DFT results

According to r2SCAN+rVV10, Bi6MnTe10 (R-3m) has a net moment of 0.29 μB per atom.
According to DFT (r2SCAN), CaZn2Al (Cmcm) has a states at the Fermi level per eV per atom of its element (Ca 3d) of 0.44, a states at the Fermi level per eV per atom of its element (Zn 3d) of 0.010 and a states at the Fermi level per eV per atom of its element (Al 3p) of 0.56.
According to hybrid DFT (HSE06), BaPrMn2O5 (P4/mmm) (remark: 4f moments left out) has a sizes of the largest moments within atomic spheres (Mn) of 3.70 μB.
According to DFT (r2SCAN), La2YAg2Al7 (R-3m) has a colour CIELAB (L*) of 83, a colour CIELAB (a*) of 0.00, a colour CIELAB (b*) of 0.00 and a colour CIELAB (C*) of 1.
According to DFT (r2SCAN), Rh6IrCu (P4/mmm) (remark: metallic, and in good metals electrons carry most of the heat) has a bulk over shear modulus of 1.95, a longitudinal sound speed of 5.86 km/s, a transverse sound speed of 3.23 km/s, a mean sound speed of 3.60 km/s, a Debye temperature of 450 K and a minimum lattice thermal conductivity of 1.2 W/(m K).
According to DFT (r2SCAN), Ca2IrPdN (P4/mmm) has a bulk modulus of 93 GPa.
According to DFT (r2SCAN), Ti4NbRu (C2/m) has a plasma frequency of 3.66 eV, a rms Fermi velocity of 2.71 ×10⁵ m/s, a resistivity times mean free path of 11.0 ×10⁻¹⁶ Ω m², a lowest plasma frequency of 2.84 eV, a highest plasma frequency of 4.44 eV and a resistivity times mean free path along best axis of 7.49 ×10⁻¹⁶ Ω m².
At the DFT (r2SCAN) level, Pt3CuZn4 (I4/mmm) shows a nearest neighbours (Cu–Zn) of 2.64 Å and a nearest neighbours (Pt–Zn) of 2.64 Å.
At the r2SCAN+rVV10 shifted to the HSE06 gap level, CsBiHg2S4 (I222) shows a refractive index at long wavelengths of 2.51, an electronic permittivity of 6.28, a refractive index at 589 nm of 2.90, a birefringence at long wavelengths of 0.428, a birefringence at 589 nm of 0.587 and an onset of direct absorption at 1 per μm of 2.16 eV.
In the lab, Rb2CuV2O4(PO4)2 (P21/c) shows a volume of 14.08 Å³/atom (100 K, diffraction). At the DFT (r2SCAN) level, Rb2CuV2O4(PO4)2 (P2_1/c) shows a volume of 14.2 Å³ per atom.
According to DFT (r2SCAN), La7Mg (Fm-3m) has a mean Bader basin volume (La) of 35.5 Å³ and a mean Bader basin volume (Mg) of 31.3 Å³.
At the r2SCAN+rVV10 level, La8P3Te3S (R-3m) shows a states at Fermi level with spin-orbit coupling of 0.47 per eV per atom.
At the DFT (r2SCAN) level, Li4P2O7 (P-1) shows a mean electron mass of 0.62 electron masses.
According to DFT (r2SCAN), Ti6RhGa (Amm2) has an energy of formation of -0.34 eV per atom.
According to r2SCAN+U shifted to the HSE06 gap, Li3Ni3MnO8 (P-1) has a refractive index at long wavelengths of 2.38, an electronic permittivity of 5.67, a refractive index at 589 nm of 2.62, a birefringence at long wavelengths of 0.320, a birefringence at 589 nm of 0.407 and an onset of direct absorption at 1 per μm of 2.19 eV.
At the DFT (r2SCAN) level, Ti2ZnN (R-3m) (remark: metallic, and in good metals electrons carry most of the heat) shows an electronic thermal conductivity by Wiedemann Franz at 300 K of 22 W/(m K), a bulk over shear modulus of 1.70, a longitudinal sound speed of 6.92 km/s, a transverse sound speed of 3.97 km/s, a mean sound speed of 4.41 km/s, a Debye temperature of 559 K and a minimum lattice thermal conductivity of 1.5 W/(m K).
At the DFT (r2SCAN) level, Mg3PdAu (Cmcm) shows an elastic constant (C44) of 56.7 GPa, an elastic constant (C55) of 10.8 GPa and an elastic constant (C66) of 56.6 GPa.
At the DFT (r2SCAN) level, Cs2CrH5 (P4/mmm) shows a quadrupole coupling size (Cr) of 37.6 MHz and a highest NQR line (Cr) of 18.8 MHz.
At the r2SCAN+rVV10 level, Sr3Ce2UP6 (C2/m) shows a net moment of 0.00 μB per atom.
At the DFT (r2SCAN) level, Cr6NiIr5 (Immm) shows a calculated band gap with spin-orbit coupling of 0.00 eV.
According to DFT (r2SCAN), HgAsP (P1) has a bulk modulus of 32 GPa.
According to r2SCAN+rVV10, C9H11N3O2S (P-1) has a distance to the next valence band of 0.01 eV.
According to DFT (r2SCAN), Y4Zn2S (C2/m) has a nearest neighbours (Zn–Zn) of 2.68 Å and a nearest neighbours (Y–S) of 2.70 Å.
At the DFT (r2SCAN) level, Y8GaP3Se4 (R-3m) shows an energy of formation of -1.88 eV per atom.
At the DFT (r2SCAN) level, Mg2Au3 (Fdd2) shows a colour CIELAB (L*) of 87, a colour CIELAB (a*) of 0.00, a colour CIELAB (b*) of 0.00 and a colour CIELAB (C*) of 0.00.
At the DFT (r2SCAN) level, Hf3Ga3Al2 (Cmcm) shows a mean Bader charge (Hf) of 1.26 e, a mean Bader charge (Ga) of -1.80 e and a mean Bader charge (Al) of 0.80 e.
According to r2SCAN+rVV10, Y5PTe4 (I4/mmm) (remark: metallic, and in good metals electrons carry most of the heat) has a bulk over shear modulus of 1.78, a longitudinal sound speed of 4.47 km/s, a transverse sound speed of 2.53 km/s, a mean sound speed of 2.81 km/s, a Debye temperature of 277 K and a minimum lattice thermal conductivity of 0.58 W/(m K).
At the r2SCAN+rVV10 level, Ag3ZrBr2Cl6 (C2/m) shows a volume of 25.0 Å³ per atom.
At the DFT (r2SCAN) level, Fe14RuIr (Cmmm) shows a field gradient Vzz (Ru) of 3.37 ×10²¹ V/m², a field gradient's asymmetry (Ru) of 0.30, a quadrupole coupling size (Ru) of 37.5 MHz and a highest NQR line (Ru) of 11.0 MHz.
According to hybrid DFT (HSE06), ScAs3S6 (P2_1/m) has a calculated least direct gap of 1.26 eV and a calculated band gap with spin-orbit coupling of 1.26 eV.
At the DFT (r2SCAN) level, Ti8PdCu3 (P4/mmm) shows a states at the Fermi level of 0.42 per eV per atom.
According to r2SCAN+rVV10, Rb6H4Se (Cmcm) has an energy of formation of -0.52 eV per atom.